[r²SCAN with the gap of HSE06, with independent particles] B₈ReTaY₂ (Pmc2₁, no. 26): film k at 365 nm = 2.43, n_film(365 nm) = 3.14
[HSE] Ba₃IrO₆ (C2/m, no. 12): calculated band-gap energy = 1.95 eV
[r²SCAN] O₆ScY₃ (Ia3̄, no. 206): ΔE_f = -3.84 eV atom⁻¹
[r²SCAN] Mo8O15N (P1): bulk modulus K = 277 GPa
[HSE] BaIr₂O₆ (P3̄1m, no. 162): calculated band-gap energy = 1.38 eV
[r²SCAN] Ti2MoSi2N6 (P63/mmc): mean atomic volume = 10.2 Å3/atom
[HSE06+D3] Mo₃S₅Se (Pna2₁, no. 33): ΔE_f = -0.93 eV atom⁻¹
[r²SCAN+rVV10] K8Sr4Hg4BiSb3As4 (Pm): bulk modulus K = 28 GPa
[r²SCAN] CdP₂Si₇ (I4̄m2, no. 119): modulus of rigidity = 54 GPa, Young's modulus (Y) = 135 GPa
[GGA-PBEsol] Be₄HfZr (P6/mmm, no. 191): ΔE_f = -0.16 eV atom⁻¹
[G0W0 from r²SCAN] dimolybdenum nitride (I4₁/amd, no. 141), start: r²SCAN: G0W0 quasiparticle weight at the Fermi level (r2SCAN starting point) = 0.72, reduction in band dispersion at E_F by G₀W₀ corrections to r²SCAN = 3 %, occupied bandwidth from G₀W₀ on top of r²SCAN = 8.93 eV
[HSE06+D3] thionyl fluoride (P2₁/c, no. 14): total magnetic moment per atom = 0.00 μB/atom
[HSE06, on the structure from r²SCAN+U, of the electrons alone, at long wavelengths] β-B₄FeO₇: birefringence δ = 0.038, real part of the refractive index = 1.777
[r²SCAN+rVV10] tungsten sulfoselenide (R3m, no. 160): D_calc = 8.46 g/cc, energy above the convex hull of competing phases = 8 meV per atom, cohesive energy per atom = 5.48 eV atom⁻¹
[a fit to the RPA's screening (on r²SCAN's bands)] Cl₆NaV (C2/c, no. 15): range-separation parameter μ = 1.19 Å⁻¹
[Boltzmann equation in the hybrid HSE06, with Hg's mass set to 112.4] Ag4HgP12 (P21/c), temperature: 300, mass of: Hg, mass: 112.4: relative coherence contribution to the lattice thermal conductivity at 300 K (BTE, HSE06, mass of one element modified) = 19.00 %, 4ph share of the total scattering rate of heat-carrying phonons at 300 K (HSE06 phonon BTE, mass substitution on one element) = 20.0 %, Λ_50% of κ_L accumulation (300 K, BTE, HSE06, one element's mass changed) = 30.9 nm, HSE06 phonon BTE thermal conductivity in the a direction at 300 K with a modified mass for one atomic species = 1.03 W m⁻¹ K⁻¹, κ_L along b at 300 K (BTE, HSE06, one element's mass modified) = 0.80 W m⁻¹ K⁻¹, c-axis lattice thermal conductivity κ_l at T = 300 K from Boltzmann transport with the HSE06 hybrid functional and a modified mass for one element = 1.02 W m⁻¹ K⁻¹
[r²SCAN] As₉CaCo₅FeNa₂Ti₃W₃ (P31m, no. 157): ΔE_f = -0.54 eV atom⁻¹
[HSE06+D3] K₈Se₄Te₂Zn (I4̄, no. 82): total magnetic moment per atom = 0.00 μB/atom
[r²SCAN+rVV10] SbSc₂Te (P6₃/mmc, no. 194): calculated band-gap energy = 0.00 eV
[HSE] Cl₅CsGe₂ (Pmn2₁, no. 31): calculated direct gap E_g^dir = 3.48 eV, calculated electronic band gap E_g with SOC included = 3.47 eV
[r²SCAN+rVV10] Ca₄SeSn₄Te₇ (I4mm, no. 107): bulk modulus K = 45 GPa
[r²SCANh, of the electrons alone, at long wavelengths] HI₂K (Pmn2₁, no. 31): birefringence δ = 0.274, real part of the refractive index = 1.693
[HSE] S₁₁Sn₃W₄ (P3, no. 143): calculated direct gap E_g^dir = 2.01 eV
[r²SCAN with the coupling to phonons] B₂GeMo₄V (I4/mcm, no. 140): γ (r2SCAN) = 14.89 mJ/(mol K²)
[HSE] FN₃Ra (P4/nmm, no. 129): total magnetic moment per atom = 0.00 μB/atom
[HSE] CsI₂LaO₃Se (P2₁/m, no. 11): mean atomic volume = 33.0 Å3/atom
[r²SCAN] ScTe₃ (P2₁/m, no. 11): D_calc = 5.69 g/cc, energy above the convex hull of competing phases = 109 meV per atom, cohesive energy per atom = 3.50 eV atom⁻¹, DOS at E_F = 0.29 per eV per atom
[Meep, on r²SCAN+U with the gap of G0W0 from r²SCAN] cadmium metavanadate (Pbcn, no. 60), gap: G0W0, wavelength: 248, period: 100, width: 30, height: 150: extinction ratio of the wire grid at 248 nm = 48.0 dB, wire-grid polarizer transmittance at 248 nm = 40 %
[r²SCAN+rVV10] Cd₃Ge₂Se₂Te₃ (R3m, no. 160): modulus of rigidity = 18 GPa, Young's modulus (Y) = 47 GPa
[HSE] gallogermanate bromide sodalite (BrGa₃Ge₃Na₄O₁₂): calculated direct gap E_g^dir = 4.94 eV
[r²SCAN] gallium(II) sulfide (P3̄m1, no. 164): modulus of rigidity = 15 GPa, Young's modulus (Y) = 38 GPa
[r²SCAN] lithium peroxide (P6̄2m, no. 189): bulk modulus K = 82 GPa [observed: Li2O2 (P63/mmc): bulk modulus = 94.77 GPa (powder, synchrotron XRD in a diamond anvil cell to 57 GPa)]